Calculations on NaBiSe₂ (R3m, rhombohedral) (at the lattice parameters of CuBiSe₂) with PBE yield a computed Eg (direct) of 1.299 eV.

Measurements on KMgBO3 (P213) find a volume of 13.30 Å³/atom (295 K, diffraction). With r2SCAN+rVV10, we obtain for KMgBO3 (P63/mmc) a volume of 11 Å^3/atom.

Calculations on Cd₅Hg₃S₇Se (R3m, rhombohedral) (under uniaxial strain of +4.5% in the [0001] direction) with Stillinger-Weber (force field) yield a volume of 26 Å^3/atom.

With HSEsol, we obtain for La₂ScAlO₆ (R3̄, rhombohedral) (-0.8% equibiaxial strain in (0001)) a computed Eg (direct) of 6.128 eV.

Calculations on B1 CdO (at the lattice parameters of CaO) with PBE (remark: doubtful) yield a density of states N(E) averaged over approximately EF ± 0.2 eV of 0.050 states/eV per atom.

Calculations on GeC (Cm, monoclinic) (uniaxial [010] strain of +2.4%, laterally clamped) with GFN1-xTB (tight binding) yield a density of states N(E) averaged over approximately EF ± 0.2 eV of 0.182 states/eV per atom, an E_strained − E_unstrained of 6.260 meV atom⁻¹ and a uniaxial stress σ (positive in tension) of 6.180 GPa.

With Stillinger-Weber (force field), we obtain for ordered Cd₀.₅Zn₀.₅Te (P4̄m2, tetragonal) a volume of 31 Å^3/atom.

Calculations on In₄AlGa₃N₇P (Pm, monoclinic) (+1.5% equibiaxial strain in (001)) with PET-MAD-S 1.6 (machine-learned potential) yield an E_strained − E_unstrained of 4.632 meV atom⁻¹ and an average in-plane stress (σxx + σyy)/2 (tensile > 0) of 3.427 GPa.

With PBE, we obtain for PtPdSi₂ (Pmc2₁, orthorhombic) (-3% biaxial strain in (001), no Poisson relaxation) an E_strained − E_unstrained of 35.53 meV atom⁻¹ and an average in-plane stress (σxx + σyy)/2 (tensile > 0) of -13.14 GPa.

With PBE+D3(BJ), we obtain for TiSn₂S₃Se₃ (P3m1, trigonal) (-2.25% biaxial strain in (0001), no Poisson relaxation) an average nearest-neighbor distance ⟨dNN⟩ of 2.556 Å, a minimum first-shell distance around Sn of 2.560 Å and a largest Sn–ligand distance in the first coordination shell of 2.658 Å.

Calculations on Co3PdSi4 (R3) with PBEsol yield a density of states N(E) averaged over approximately EF ± 0.2 eV of 0.421 states/eV per atom.

With PBEsol, we obtain for PdCoGe₂ (Pmn2₁, orthorhombic) a volume of 14 Å^3/atom.